In experiments on TaC (Fm-3m), the volume is 11.04 Å³/atom (diffraction). At the r²SCAN, at 300 K with vibrations level, rock-salt tantalum carbide shows a r2SCAN volume at 300 K including vibrational effects of 11.20 Å³/atom.
According to r²SCAN (on a learned potential's structures, which DFT didn't relax again where its forces were small, with any size correction from that potential's own relaxations), W₁₆O₄₇(O₂) (P1) (ion: Cu, by: interstitial, directions: 1) has an Em (Cu_i, lowest-barrier path) of 0.75 eV.
According to r2SCAN meta-GGA, Zr₂CO (Fd3̄m) has a total magnetic moment per atom of 0.0 Bohr magnetons per atom.
At the r2SCAN meta-GGA level, ThCo₃ (R3̄m) shows an enthalpy of formation of 0.0 eV per atom.